First-principles data

When TiO2 (I41/amd) is measured, the volume is 11.36 Å³/atom (diffraction). At the r²SCAN+D4 level, anatase titanium dioxide in I41/amd shows a volume of 11.3 A^3/atom.
Experiment gives LaSb (Fm-3m) a volume of 34.35 Å³/atom (diffraction). At the rev-vdW-DF2 level, rock-salt lanthanum antimonide shows a volume of 34.4 A^3/atom.